r2SCAN+rVV10 run on Br4 H2 Nd1 Tm1 (P-6m2) finished: volume = 23 Å³ per atom
r2SCAN+rVV10 run on Bi4 Pt2 Sr3 (C2/m) finished: volume = 29 Å³ per atom
r2SCAN run on Heusler ErAu2In finished: volume = 20 Å³ per atom [experiment: volume 20.21 Å³/atom (diffraction)]
r2SCAN run on La1 Pt1 Tl1 (P-62m) finished: volume = 25 Å³ per atom
r2SCAN run on Bi3 F1 O4 (P2/c) finished: volume = 18 Å³ per atom
r2SCAN run on Be4 H12 Pu1 (Im-3) finished: volume = 7 Å³ per atom
r2SCAN+rVV10 run on Be2 Br6 Mg1 (C2/c) finished: volume = 27 Å³ per atom
r2SCAN+U run on Cr2 F2 Ge1 O4 (Pnma) finished: volume = 11 Å³ per atom